Simulation summary

1. hexagonal YGa2 (P6/mmm): PBE lattice parameter along the a axis 4.221 Å, c lattice constant 4.110 Å [experiment: a = 4.217, c = 4.111 Å (diffraction)]